Crystal	Symmetry	Case	Functional	Volume [Å³/atom]	observed
Ti3Zr	P-6m2	-	r2SCAN-L	18.8	-
La2Mn3CoGe4	C222	-	PET-OMat-S (machine-learned potential)	18.2	-
Mg2NiAg3	R-3m	-	HSE06	17.9	-
SrCaLa2Cu	P4/mmm	-	r²SCAN	39.0	-
CaWO3	R-3c	-	PBEsol	11.8	-
GeS2	Ibam	-	MACE-MPA-0+D3(BJ) (machine-learned potential)	25.3	GeS2 (I-42d): volume 22.88 Å³/atom (diffraction)
MgCu4Zn2Ga	P4/mmm	-	r²SCAN	13.1	-
Si5C3	R3m	-1% axial strain in the [0001] direction	r²SCAN	12.3	-